MACE-MPA-0 (machine-learned potential) run on NiAgAl₄ (space group P4/mmm, No. 123) (remark: without LO-TO splitting) finished: highest-frequency Γ mode without LO–TO splitting = 311 1/cm
LDA run on HfAuAl (space group F4̄3m, No. 216) (remark: doubtful) finished: harmonic mean of the directional hole effective masses = 0.254 m_e
DD-r2SCANH run on alpha-silver gallium oxide (space group R3̄m, No. 166) finished: calculated band gap = 2.3 eV [lab value: band gap 2.5 eV (3-layer polytype, powder, diffuse reflectance)]
HSE06 run on Ag₂ZnSiO₄ (space group Pc, No. 7), -1% uniaxial strain along [001] (remark: without LO-TO splitting) finished: highest-frequency Γ mode without LO–TO splitting = 933 1/cm
LDA run on Rb₂ZnGeTe₄ (space group I4̄2m, No. 121) (remark: without LO-TO splitting) finished: highest-frequency Γ mode without LO–TO splitting = 228 1/cm
LDA (VWN) run on B4 zinc oxide finished: calculated minimum vertical band gap = 0.755 eV [lab value: band gap 3.4 eV (0 K)]
LAK run on L21 ScPd₂In finished: enthalpy of formation = -0.8 eV/atom
HSE06+D3 run on HfS3 (space group P21/m), +3% uniaxial strain along [100] finished: calculated band gap = 1.9 eV [lab value: unstrained HfS3 (P21/m): band gap 1.95 eV]
AM05 run on Ca2RhNiZn (space group Cm) finished: density of states within about 0.4 eV of the Fermi energy = 0.551 states/eV per atom
r2SCAN+SOC run on LiZr3 (space group P63/mmc) (remark: doubtful: the average over energy may be far from the value at the Fermi level itself, and can even change the other way) finished: density of states within about 0.2 eV of the Fermi energy = 1.218 states/eV per atom
PBEsol run on YAgSSe (space group R3̄m, No. 166) finished: lowest zone-center optical phonon frequency (negative if imaginary) = 50.73 1/cm
LDA run on NaTaN₂ (space group R3̄m, No. 166) finished: calculated band gap = 1.2 eV
r2SCAN+D3(BJ) run on zirconium trisulfide (space group P2₁/m, No. 11), +0.75% uniaxial strain along [100] finished: volume per atom = 21 Å³/atom
PBEsol run on Ba₂AgSi (space group R3m, No. 160) finished: incompressibility = 15 GPa
r2SCAN run on NaYBi₂O₆ (space group R3, No. 146) finished: lowest zone-center optical phonon frequency (negative if imaginary) = 113.0 1/cm
PBEsol run on ScCuSi (space group P6₃/mmc, No. 194), +0.8% biaxial strain in the (0001) plane (remark: without LO-TO splitting) finished: highest-frequency Γ mode without LO–TO splitting = 354 1/cm
PBEsol run on Ta3Ni (space group P4/mmm) finished: lowest zone-center optical phonon frequency (negative if imaginary) = 81.52 1/cm
r2SCAN run on CsKRb₂Mg₄As₄ (space group I4mm, No. 107) finished: density ρ = 3.534 g/cm³, average nearest-neighbour interatomic distance = 2.995 Å, cell parameter a = 6.506 Å, unit-cell edge length c = 16.42 Å, ⟨d_NN⟩ (As site, 4-fold coordination) = 2.722 Å
PET-OMat-S (machine-learned potential) run on Mg₃Zn₂S₃Se₂ (space group R3m, No. 160) finished: enthalpy of formation = -1.1 eV/atom
PBEsol run on Nb₃CrC₄ (space group Pm3̄m, No. 221) finished: net magnetic moment μ = 0.3 μB per atom
rev-vdW-DF2 run on Pd₄AuSn (space group C2/m, No. 12) finished: density of states within about 0.2 eV of the Fermi energy = 0.427 states/eV per atom
LDA+SOC run on ZrMo₂B₂ (space group I4/mmm, No. 139) (remark: doubtful: it includes the strain energy of another functional's geometry) finished: enthalpy of formation = -0.4 eV/atom
SOGGA11-X run on AgIn₂AsS₂ (space group I4̄m2, No. 119) finished: calculated band gap = 2.4 eV
PBEsol run on ZnPb₂Se₃ (space group P3̄m1, No. 164) finished: volume per atom = 25 Å³/atom